DFT-PBEsol gives the aluminum indium fluoride AlIn<sub>2</sub>F<sub>9</sub> (P-3m1) a mean high-frequency relative permittivity of 2.059, an isotropically averaged refractive index n(λ → ∞) of 1.435 and a linear birefringence (e-ray index minus o-ray index) of 0.000.
DFT-r2SCAN gives the copper mercury sulfide CuHg<sub>3</sub>S<sub>4</sub> (Pmm2) a density of states within about 0.4 eV of the Fermi energy of 0.371 states/eV per atom.
DFT-PBEsol gives B substituting for Si (site 3 of 3) in Ge5Si3 (Cm) (1 in 12) a lattice constant a of 13.00 Å, a lattice constant b of 3.909 Å, a cell length c of 6.781 Å, an average of the 4 shortest interatomic distances from the doping site of 2.126 Å and an atomic volume change ΔΩ/Ω<sub>0</sub> of -2.684 %.
WC predicts that the Sc<sub>2</sub>TiSiO<sub>7</sub> (010) surface (Cm) (8.6 Å thick film) has a CBM depth below vacuum of 2.53 eV.
DFT-PBEsol predicts that the O'3-sodium nickel oxide (100) surface (C2/m) (7.5 Å thick film) has a density of states within about 0.2 eV of the Fermi energy of 0.371 states/eV per atom.
DFT-PBEsol predicts that the ordered AlP<sub>0.4</sub>As<sub>0.6</sub> (11-20) surface (R3m) (7.9 Å thick film) has a surface energy σ of 0.85 J/m2.
DFT (LDA) predicts that the (100) surface of rutile-type ZrO2 (P42/mnm) (12.3 Å film) (remark: doubtful: it includes the strain energy of another functional's geometry) has a surface energy σ of 1.40 J/m2. In experiments on ZrO2 (monoclinic, P21/c), the mean surface energy is 1.9 J/m² (surface enthalpy, derived from experimental data).
DFT-r2SCAN predicts that W replacing Nb in Ta-Nb-Ir compound Ta<sub>2</sub>NbIr (Fm-3m) (site fraction 1/8) has an energy of substitution of 0.42 eV.
DFT-PBE predicts that rock salt rubidium iodide (Fm-3m) has a lattice constant a of 7.492 Å. In the lab, RbI (Fm-3m) shows a = 7.34 Å (298 K).
B3LYP predicts that the cesium manganese nickel iodide Cs<sub>2</sub>MnNiI<sub>6</sub> (P-3m1) (remark: doubtful) has a computed largest E<sub>g</sub> near the Fermi energy of 2.582 eV.
r2SCAN+D3(BJ) gives the hafnium tin sulfide HfSn<sub>3</sub>S<sub>8</sub> (Cm) a lattice constant a of 24.61 Å, a lattice constant b of 3.648 Å and a cell length c of 6.359 Å.
DFT-PBEsol gives the rutile molybdenum dioxide (001) surface (4.7 Å thick film) a WF of 3.17 eV. Experiment gives MoO2 (P21/c) a work function of 5.9 eV (photoemission spectroscopy).
DFT-HSE06 predicts that the hexagonal diamond silicon (11-20) surface (P6<sub>3</sub>/mmc) (7.6 Å slab, dangling bonds saturated with H) has a CBM depth below vacuum of 2.99 eV.
DFT-PBEsol gives the B2 cesium chloride (110) surface (14.4 Å thick film) a surface energy σ of 0.17 J/m2.
DFT-r2SCAN gives a (110) film of Mn-Co-Al compound MnCoAl<sub>2</sub> (ca. 8 Å thick, outermost aluminum exchanged for gallium) (remark: doubtful) a WF of 4.70 eV.
DFT-PBEsol predicts that Hf<sub>6</sub>Al<sub>2</sub>CN (C2/m) has a density of states within about 0.2 eV of the Fermi energy of 0.506 states/eV per atom.
PBEsol+D3(BJ) gives the ordered NaLiTe<sub>0.5</sub>Se<sub>0.5</sub> (11-20) surface (R3m) (11.8 Å thick film) (remark: doubtful: it includes the strain energy of another functional's geometry) a surface energy σ of 0.48 J/m2.
DFT-HSE06 predicts that a sheet of orthorhombic germanium selenide (2 ML) has a computed band gap of 1.42 eV. As measured, GeSe (Pnma) has a band gap of 1.26 eV (nanostructure, 4 layers, diffuse reflectance).
rev-vdW-DF2 gives a (0001) film of MgTiO<sub>3</sub> (magnesium titanate) (ca. 9 Å thick, outermost titanium exchanged for silicon) an IP of 7.48 eV.
DFT (LDA) predicts that the bcc molybdenum (110) surface (13.2 Å thick film) has a ⟨d<sub>NN</sub>⟩ of 2.645 Å, a separation of the film's two opposite outermost atomic planes of 10.85 Å and a minimum atomic pair distance r<sub>min</sub> of 2.618 Å.
PET-OMat-S (machine-learned potential) predicts that the Ni-Cu-Au-In compound Ni<sub>4</sub>CuAuIn<sub>6</sub> (Immm) has a Hill-averaged shear modulus G<sub>H</sub> of 37.18 GPa, a VRH-averaged elastic modulus E of 98.64 GPa, a maximum zone-centre vibrational frequency of the computational cell of 220.4 cm^-1 and a ΔE<sub>mix</sub> vs. Cmmm Ni<sub>2</sub>AuIn<sub>3</sub> and Cmmm Ni<sub>2</sub>CuIn<sub>3</sub> of 6.866 meV per atom.
DFT-r2SCAN gives a neutral Al vacancy in zinc-blende AlAs (F-43m) (32-atom cell) an avg. 1NN radial relaxation around the defect (+ outward, − inward) of -0.020 Å and a largest host-atom relaxation distance of 0.026 Å.
SevenNet-l3i5 (machine-learned potential) gives the pyrite-type platinum diantimonide (001) surface (9.8 Å thick film) a surface energy σ of 0.58 J/m2.
PBE+D3(BJ) predicts that a sheet of ordered Al<sub>0.5</sub>In<sub>0.25</sub>Ga<sub>0.25</sub>Te<sub>0.25</sub>Se<sub>0.75</sub> (Cm) (2 ML) (remark: doubtful) has a CBM depth below vacuum of 4.16 eV.
DFT-PBE gives the (101) surface plane of SrFe<sub>2</sub>As<sub>2</sub> (Sr-122) (I4/mmm) (7.5 Å thick film) (remark: doubtful) a surface energy σ of 1.16 J/m2.
DFT (LDA) gives omega-titanium a lattice constant a of 4.452 Å and a cell length c of 2.769 Å. Measurements on it find a = 4.625, c = 2.813 Å (ω).
DFT-PBEsol predicts that the (100) surface plane of Os-Ru-Al compound OsRuAl<sub>4</sub> (C2/m) (8.4 Å thick film) has a surface energy σ of 2.00 J/m2.
DFT-PBE predicts that Zr replacing Ba in barium carbide Ba<sub>3</sub>C (P6<sub>3</sub>/mcm) (dopant: Zr, 5.56%) has a cell length c of 7.235 Å, an average of the 2 shortest interatomic distances from the doping site of 2.079 Å and an atomic volume change ΔΩ/Ω<sub>0</sub> of -3.595 %.
HSE06@PBE predicts that the ordered GaP<sub>0.5</sub>As<sub>0.5</sub> (11-20) surface (P3m1) (3.9 Å thick film) has a computed smallest direct gap of 2.578 eV. Measurements on GaP0.5As0.5 (alloy, F-43m) find a smallest direct gap of 2.04 eV (polycrystal, 1e+17 carriers per cm³, 300 K, electroreflectance).
DFT-PBEsol predicts that the (11-20) surface of AgCuGa2O4 (P-6m2) (4.5 Å film) has a CBM depth below vacuum of 4.30 eV.
DFT-r2SCAN gives the (001) surface of NaBiF6 (Fm-3m) (4.3 Å film) a CBM depth below vacuum of 6.33 eV.
DFT-PBEsol gives the (001) surface plane of YNbO<sub>4</sub> (yttrium niobate) (P2/c) (5.3 Å thick film) an IP of 7.27 eV.